{"formula": "CuPt-ordered In0.5Al0.5P", "xc": "GFN1-xTB (tight binding)", "cell volume per atom [Å^3/atom]": 23.8}
{"formula": "epsilon-FeSi", "sg": "P213", "case": "-2% biaxial strain in the (111) plane", "xc": "PBEsol", "cell volume per atom [Å^3/atom]": 10.5}
{"formula": "ordered CuGa0.5Al0.5S2", "sg": "I-4", "case": "ε_biax = +2.25% in the (001) plane, all other strains zero", "xc": "PBE", "direction-averaged hole mass m_h (harmonic mean) [m_e]": 0.509, "strain energy [meV/atom]": 9.234, "average of the two in-plane principal stresses (tension taken as positive) [GPa]": 3.393}
{"formula": "Ag4PdCuSn2", "sg": "Pm", "case": "-0.75% biaxial strain in the (001) plane", "xc": "PBEsol", "DOS within ~0.2 eV of E_F [states/eV per atom]": 0.304, "strain energy [meV/atom]": 0.834, "average of the two in-plane principal stresses (tension taken as positive) [GPa]": -0.978}
{"formula": "chromium(II) iodide (CrI2)", "sg": "P21", "case": "ε_biax = +4.5% in the (010) plane, all other strains zero", "xc": "PBE+D3(BJ)", "maximum local spin moment [μ_B]": 3.656, "strain energy [meV/atom]": 20.76, "average of the two in-plane principal stresses (tension taken as positive) [GPa]": 2.207, "measured": "unstrained CrI2 (Cmc21): ordered moment = 2.95 μB (for Cr, 8 K, time-of-flight neutron powder diffraction)"}
{"formula": "MnCoNi6", "sg": "C2/m", "case": "+0.5% biaxial strain in the (001) plane", "xc": "PBE", "cell volume per atom [Å^3/atom]": 11.2}
{"formula": "B2PN", "case": "sheet, +0.8% uniaxial strain along a shortest lattice vector", "xc": "PBE", "in-plane lateral strain [%]": -0.192}
{"formula": "ordered W0.5Mo0.5Ge0.5Si1.5", "sg": "P4mm", "case": "+3.6% isotropic strain within the (001) plane", "xc": "PBE", "lattice strain perpendicular to the (001) planes [%]": -1.211}
{"formula": "Ge7C5", "sg": "R3", "xc": "GFN1-xTB (tight binding)", "incompressibility [GPa]": 121}
{"formula": "ordered In0.25Ga0.25Al0.5P", "sg": "R3m", "case": "-0.75% isotropic strain within the (10-10) plane", "xc": "r2SCAN", "calculated band gap E_g [eV]": 1.43}
{"formula": "Co2CuAl3", "sg": "C2/m", "case": "-1.2% isotropic strain within the (001) plane", "xc": "PBEsol", "calculated band gap E_g [eV]": 0.00}
{"formula": "TiAgAl2", "sg": "P4/mmm", "case": "under 1.5 GPa pressure", "xc": "PBE", "relative change in volume ΔV/V_0 [%]": -1.333}
{"formula": "MgCu2-type ZrFe2", "xc": "SevenNet-0 (machine-learned potential)", "E_f [eV atom⁻¹]": -0.34, "measured": "formation enthalpy = -75 kJ/mol"}
{"formula": "ordered NiP0.5As0.5", "sg": "Amm2", "case": "ordered Amm2 structure with 50% unlike-atom pairs", "xc": "MACE-MPA-0 (machine-learned potential)", "E_f [eV atom⁻¹]": -0.34}
{"formula": "niobium phosphide (NbP)", "sg": "I41md", "case": "ε_[001] = +3%, uniaxial", "xc": "PBE", "strain energy [meV/atom]": 8.688, "axial stress under uniaxial loading (tensile positive) [GPa]": 5.628}
{"formula": "HfSiC2", "sg": "P3m1", "xc": "PBE", "C33 [GPa]": 334.8, "C44 [GPa]": 15.26, "polycrystalline Poisson's ratio ν (Hill average)": 0.365, "direction-averaged hole mass m_h (harmonic mean) [m_e]": 0.851}
{"formula": "Ge2SiN4", "sg": "Cc", "case": "under 8 GPa pressure", "xc": "PBEsol", "cell volume per atom [Å^3/atom]": 10.4}
{"formula": "LuGaSn", "sg": "Imma", "case": "at 1.5 GPa", "xc": "PBE", "unit-cell parameter a [angstrom]": 5.254, "unit cell dimension b [angstrom]": 6.585, "c lattice constant [angstrom]": 7.876, "crystal density [g/cm^3]": 8.857, "average nearest-neighbor distance [angstrom]": 2.875, "shortest Sn–neighbor distance in the first coordination shell [angstrom]": 2.883}
{"formula": "ordered Al0.25In0.75P", "sg": "P-43m", "xc": "PBEsol", "cell volume per atom [Å^3/atom]": 24.0}
{"formula": "germanium monoxide (GeO)", "case": "2D form", "xc": "LDA", "electron affinity [eV]": 3.14}
{"formula": "CrNbF6", "sg": "I4/mmm", "xc": "r2SCAN", "cell volume per atom [Å^3/atom]": 17.1, "measured": "volume = 16.22 Å³/atom (293 K, diffraction)"}
{"formula": "ordered In0.5Ga0.5As0.25Sb0.75", "sg": "R3m", "xc": "PBE+D3(BJ)", "lowest optical phonon frequency at Γ (imaginary shown as negative) [1/cm]": 30.70}
{"formula": "ordered Ba0.5Ca0.5ZrO3", "sg": "Fm-3m", "xc": "PBE0@PBE", "calculated lowest direct bandgap [eV]": 5.843}
{"formula": "Zn2NCl", "sg": "P-4m2", "xc": "MACE-MPA-0 (machine-learned potential)", "E_f [eV atom⁻¹]": -0.21}
{"formula": "ordered Mg0.5Cd0.5Te", "sg": "P-4m2", "xc": "PBEsol", "remark": "without LO-TO splitting", "highest Γ-point phonon frequency [1/cm]": 255}
{"formula": "Li2SrSnS4", "sg": "I-42m", "case": "ε_[100] = +2.4%, uniaxial", "xc": "r2SCAN", "remark": "without LO-TO splitting", "highest Γ-point phonon frequency [1/cm]": 366}
{"formula": "ordered MoSe1.5Te0.5", "sg": "P-3m1", "case": "ordered P-3m1 structure with 24% unlike-atom pairs", "xc": "LDA", "remark": "doubtful: it includes the strain energy of another functional's geometry", "E_f [eV atom⁻¹]": -0.59}
{"formula": "rock-salt niobium carbide", "xc": "PET-MAD-S 1.6 (machine-learned potential)", "Hill shear modulus [GPa]": 104.5, "polycrystalline Young's modulus (Hill) [GPa]": 269.5, "C11 [GPa]": 495.4, "C12 [GPa]": 71.96, "C44 [GPa]": 62.39, "polycrystalline Poisson's ratio ν (Hill average)": 0.289, "measured": "shear modulus = 198 GPa (room-temperature experiment of Brown et al. 1966), Young's modulus = 580 GPa, C11 = 620 GPa (rock salt, single crystal), C12 = 200 GPa (rock salt, single crystal), C44 = 150 GPa (rock salt, single crystal), Poisson's ratio = 0.227"}
{"formula": "In2Ga3AlSb6", "sg": "Pmm2", "case": "-2.4% biaxial strain in the (100) plane", "xc": "PBEsol", "unit-cell parameter a [angstrom]": 4.510, "unit cell dimension b [angstrom]": 12.98, "c lattice constant [angstrom]": 6.109, "crystal density [g/cm^3]": 5.555, "average nearest-neighbor distance [angstrom]": 2.653, "shortest In–neighbor distance in the first coordination shell [angstrom]": 2.764}
{"formula": "sodium niobate (NaNbO3)", "sg": "R3m", "xc": "GW (G0W0@PBEsol)", "calculated band gap E_g [eV]": 3.93, "measured": "NaNbO3 (Pbcm): band gap = 3.4 eV (photoconductivity)"}
{"formula": "ordered In0.75Ga0.25Se0.75S0.25", "sg": "P3m1", "case": "ε_biax = +1% in the (0001) plane, all other strains zero", "xc": "PBE+D3(BJ)", "direction-averaged hole mass m_h (harmonic mean) [m_e]": 0.118, "strain energy [meV/atom]": 1.492, "average of the two in-plane principal stresses (tension taken as positive) [GPa]": 0.877}
{"formula": "Cd3Se2Te", "sg": "Cmc21", "case": "+2% isotropic strain within the (010) plane", "xc": "PBEsol", "strain energy [meV/atom]": 5.392, "average of the two in-plane principal stresses (tension taken as positive) [GPa]": 1.527}